Simulation summary

| Crystal | Space group | System | Theory | Result | lab value |
|---|---|---|---|---|---|
| antifluorite Li2Se | Fm-3m | - | DFT-PBE | energy of formation -1.27 eV per atom | formation enthalpy -96 kcal/mol (298 K) |
| ordered Ge0.25Si0.75 | Fmm2 | ε = +2% along [100], all other strain components zero | Tersoff (force field) | energy relative to the unstrained cell 5.129 meV/atom; uniaxial stress, positive in tension 3.692 GPa | - |
| wurtzite AlN | - | under 5 GPa | MEAM (force field) | volume 10.2 Å³ per atom | AlN (P63mc) at ambient pressure: volume 10.43 Å³/atom (diffraction) |
| beta-CoAl | - | - | DFT (LDA) | volume 10.8 Å³ per atom | - |
| TiAgAl2 | P4/mmm | - | DFT-PBEsol | lowest optical phonon at the zone centre (negative if imaginary) 97.23 cm⁻¹; resistivity from phonons at 300 K (in the basal plane) 29.09 μΩ cm; resistivity from phonons at 300 K (along c) 31.95 μΩ cm; electron-phonon coupling constant λ 0.472; electrons' mean free path at 300 K 4.890 nm | - |
| Mg2Pb | Fm-3m | - | WC | volume 27.0 Å³ per atom | volume 26.62 Å³/atom (diffraction) |
| NaFeAs | P4/nmm | - | DFT (LDA) | density of states within about 0.2 eV of the Fermi level 0.523 states/eV per atom | - |
| rock-salt MgS | Fm-3m | +1% uniaxial strain parallel to [001] | GW (G0W0@PBE) | theoretical smallest direct gap 5.155 eV | - |
| CuRhAl2 | P4/mmm | - | RPBE | density of states within about 0.2 eV of the Fermi level 0.384 states/eV per atom; mean Fermi velocity 6.684 10⁵ m/s | - |
| YTlS2 | R-3m | - | DFT-PBEsol | bulk modulus 52 GPa | - |
| 3R-CuGaO2 | - | under biaxial strain of -1% in the (0001) plane | DFT-HSE06 | theoretical smallest direct gap 3.859 eV | CuGaO2 (Pna21): optical gap 1.47 eV (at an unstated temperature, by diffuse reflectance, on a powder) |
| Ag2Cd | R-3m | lattice parameters set to Ag2In values | revPBE | density of states within about 0.2 eV of the Fermi level 0.308 states/eV per atom | - |